Simulation summary

3R-MoSSe, atomically thin sheet, thickness of 3 layers by rVV10 (remark: doubtful) => electron affinity 3.81 eV
ordered AlSe$_{0.5}$S$_{0.5}$ [#160], atomically thin sheet, thickness of 2 layers by DFT-PBEsol (remark: doubtful) => electron affinity 4.16 eV
InScO$_{3}$ (11$\bar{2}$0) [#161], 5.4 Å slab by HSE03 => electron affinity 4.14 eV
GeBi$_{2}$Te$_{4}$ [#166], atomically thin sheet, thickness of 2 layers by DFT (LDA) => electron affinity 4.42 eV
hexagonal-diamond Ge (11$\bar{2}$0), 4.0 Å film with H-terminated surfaces by DFT-r2SCAN => electron affinity 2.55 eV
ZnGaInO$_{4}$ (11$\bar{2}$0) [#160], 8.2 Å slab by DFT-PBEsol => electron affinity 4.63 eV
Si$_{5}$C (1 0 0) [#119], 3.6 Å film with H-terminated surfaces by DFT (LDA) => electron affinity 3.40 eV
chalcopyrite InLiSe$_{2}$ (1 1 0) [#122], 8.4 Å slab by HSE06@PBE => electron affinity 3.87 eV
InCl (0 0 1) [#63], 6.7 Å slab by HSE06@PBE => electron affinity 2.96 eV
rhombohedral GeSe [#160], atomically thin sheet, layer count 1 by DFT (LDA) (remark: doubtful) => electron affinity 3.79 eV; vs experimental value: GeSe (Pnma): electron affinity = 4.27 eV (ionisation energy less the band gap)
ordered BiSbSe$_{1.5}$Te$_{1.5}$ [#8], atomically thin sheet, thickness of 2 layers by PBE+D3(BJ) (remark: doubtful) => electron affinity 4.95 eV
ordered Al$_{0.5}$Ga$_{0.5}$P (11$\bar{2}$0) [#156], 3.9 Å slab by DFT-PBE => electron affinity 3.78 eV
HfSiO$_{4}$ (1 0 0) [#119], 7.5 Å slab by DFT-PBE => electron affinity 2.79 eV
Sn$_{3}$HfS$_{8}$ [#164], atomically thin sheet, thickness of 3 layers by r²SCAN+D3(BJ) => electron affinity 5.81 eV
ordered HgS$_{0.5}$Se$_{0.5}$ (11$\bar{2}$0) [#156], 8.5 Å slab by DFT-PBEsol => electron affinity 4.70 eV
Zr$_{2}$HfSe$_{6}$, atomically thin sheet by RPBE => electron affinity 4.98 eV
ordered Ga$_{0.5}$Al$_{0.5}$P$_{0.5}$Sb$_{0.5}$ (11$\bar{2}$0) [#160], 8.2 Å slab by DFT-PBEsol => electron affinity 4.18 eV
Ga3As2P [I-4m2], (100) surface, 10.0 Å film by r²SCAN+rVV10 => electron affinity 4.23 eV
PbCsBr$_{3}$ (1 0 0) [#140], 16.6 Å slab by DFT-PBE => electron affinity 3.64 eV
zinc blende GaP (1 1 0), 15.4 Å slab by HSE06@PBE => electron affinity 3.99 eV; vs experimental value: electron affinity = 3.74 eV ((110) face, photoemission ionisation energy less the band gap)
ordered Cd$_{0.5}$Zn$_{0.5}$Te (11$\bar{2}$0) [#156], 6.8 Å slab by DFT-PBE => electron affinity 3.57 eV
AlN (1 1 0) [#216], 7.7 Å slab by HSE06@PBE => electron affinity 2.82 eV; vs experimental value: AlN (wurtzite, P63mc): electron affinity = 1.9 eV (298 K)
Sn$_{2}$Pb$_{3}$S$_{2}$Se$_{3}$ (11$\bar{2}$0) [#166], 4.3 Å slab by DFT-PBEsol => electron affinity 3.43 eV
chalcopyrite InCuTe$_{2}$ (1 1 0), 6.7 Å slab by DFT-PBEsol => electron affinity 4.39 eV